Simulation summary

formula & space group & system & theory & remark & result & measured \\
\hline
GaCuPtIr & #216 & - & r²SCAN & - & theoretical electronic band gap 0.00 eV & - \\
In3Al3Co4Mn2 & #139 & - & r2SCAN+rVV10 & - & DOS near EF (about ±0.4 eV) 0.609 states/eV per atom; spin polarization P close to the Fermi level -31.54 %; largest atomic spin magnetic moment 3.596 μ_B & - \\
Ga3AlPBi3 & Pmm2 & - & PBEsol & - & volume per atom 28.4 Å³ per atom & - \\
SnIn7Au4 & #215 & - & HSE06 & - & softest optical mode frequency at q = 0 (negative if unstable) 54.31 cm⁻¹ & - \\
In4NPAs2 & #156 & - & SevenNet-0 (machine-learned potential) & - & formation energy per atom 0.01 eV/atom & - \\
MnLaSi & #129 & - & LDA & doubtful: it includes the strain energy of another functional's geometry & formation energy per atom -0.45 eV/atom & - \\
NaN3 & R-3m & - & PBEsol & - & volume per atom 14.6 Å³ per atom & - \\
Na2SrSiO4 & I-42m & - & OFR2 & - & directional harmonic mean hole mass ⟨1/mh*⟩⁻¹ 3.608 mₑ & - \\
AgKF6 & #166 & - & LDA & doubtful & electron effective mass m* 2.30 mₑ & - \\
Al4GaSb3As2 & #160 & - & PBEsol & - & softest optical mode frequency at q = 0 (negative if unstable) 36.95 cm⁻¹ & - \\
GaSc4N5 & I4/m & - & HSE06 & - & theoretical smallest direct gap 2.437 eV & - \\
Y2CS & #166 & - & rev-vdW-DF2 & - & DOS near EF (about ±0.4 eV) 0.182 states/eV per atom & - \\
OsBa2O6 & #164 & - & r²SCAN & - & volume per atom 14.3 Å³ per atom & - \\
PtK2As2 & #63 & constrained to the K2PtP2 lattice & optPBE-vdW & without LO-TO splitting & highest phonon wavenumber at q = 0 (without LO–TO splitting) 271 cm⁻¹ & - \\
L12 Pd3V & - & [111] axis strained uniaxially by +2.25% & r²SCAN & not the ground state & volume per atom 14.8 Å³ per atom & unstrained Pd3V (I4/mmm): volume = 14.34 Å³/atom (diffraction) \\
AlTiC2 & #123 & constrained to the HfAlC2 lattice & HSE06 & - & DOS near EF (about ±0.2 eV) 0.453 states/eV per atom; mean Fermi speed 4.842 10⁵ m/s & - \\
Au2RbCsO4 & #38 & - & r²SCAN & - & max. Γ phonon freq. (computed cell) 604.3 cm⁻¹; RbAuO2–CsAuO2 mixing energy (Cmcm endmembers as reference) 7.084 meV/atom & - \\
InLuSi2O7 & #5 & - & r²SCAN & without LO-TO splitting & highest phonon wavenumber at q = 0 (without LO–TO splitting) 1114 cm⁻¹ & - \\
In2TlCsI4 & #10 & - & r²SCAN & doubtful & electron effective mass m* 0.36 mₑ & - \\
MgLi2Br3Cl & #38 & - & PBEsol & - & volume per atom 22.1 Å³ per atom & - \\
Li2Na2Cl3Br & #123 & - & MACE-MPA-0+D3(BJ) (machine-learned potential) & - & formation energy per atom -1.95 eV/atom & - \\
Al3AgTi & #156 & - & EAM (force field) & without LO-TO splitting & highest phonon wavenumber at q = 0 (without LO–TO splitting) 272 cm⁻¹ & - \\
Ga2K2S2TeSe & #6 & - & PBEsol+D3(BJ) & - & theoretical smallest direct gap 0.988 eV & - \\
Fe2LaGe2 & #139 & [100] axis strained uniaxially by -0.8% & PBEsol & - & softest optical mode frequency at q = 0 (negative if unstable) 117.8 cm⁻¹ & - \\
Sn2Ge4SiC & Fmm2 & +0.8% uniaxial strain along [001] & AM05 & - & DOS near EF (about ±0.2 eV) 0.051 states/eV per atom; total energy per atom referenced to zero strain 0.384 meV/atom; uniaxial stress σ (positive in tension) 0.709 GPa & - \\
CuRuSrSi2 & #119 & - & PBEsol & without LO-TO splitting & highest phonon wavenumber at q = 0 (without LO–TO splitting) 356 cm⁻¹ & - \\
GaPt2Mg4Ge & #187 & - & r²SCAN & - & unit cell dimension a 4.369 Å; unit-cell parameter c 8.540 Å; mass density 7.407 g cm⁻³; average nearest-neighbour interatomic distance 2.666 Å & - \\
Sn2Hg2As3Sb & #5 & - & r²SCAN & - & volume per atom 30.1 Å³ per atom & - \\
In5PAs2Sb2 & #44 & - & PBEsol & without LO-TO splitting & highest phonon wavenumber at q = 0 (without LO–TO splitting) 305 cm⁻¹ & - \\
Nb3Ta3CN2 & #156 & - & PET-OMAD-S (machine-learned potential) & - & volume per atom 13.4 Å³ per atom & - \\
Hg6S5Se & #12 & - & HSE06 & - & DOS near EF (about ±0.4 eV) 0.323 states/eV per atom & - \\
TiYNO2 & #24 & - & HSE06 & - & theoretical smallest direct gap 2.772 eV & - \\